First-principles data

- cubic Cd1 Te4 Zn3 [P-43m]: TPSSh atomic volume 30.2 Å³ per atom
- tetragonal Sb1 Ti1 V2 [P4_2/mmc]: r2SCAN+D3(BJ) atomic volume 15.3 Å³ per atom
- zinc-blende mercuric telluride, at 1 GPa: r2SCAN-L atomic volume 35.5 Å³ per atom [measured: HgTe (F-43m) at ambient pressure: volume = 33.85 Å³/atom (diffraction)]
- MgHgSn2As3P [P1]: HSE06 hybrid DFT atomic volume 27.2 Å³ per atom
- Ba2Sr2Ti2Te3Se5 [P1]: r2SCAN meta-GGA atomic volume 33.9 Å³ per atom
- tetragonal Ag2 Ba1 Se4 Si1 [I-42m]: MS-B86bl atomic volume 26.9 Å³ per atom
- half-Heusler HfIrAs [F-43m]: DFT (PBEsol) atomic volume 18.7 Å³ per atom
- trigonal Rb1 S2 Y1 [P-3m1]: DFT (PBEsol) atomic volume 26.7 Å³ per atom [measured: Rb1 S2 Y1 (R-3m): volume = 26.95 Å³/atom (302 K, diffraction)]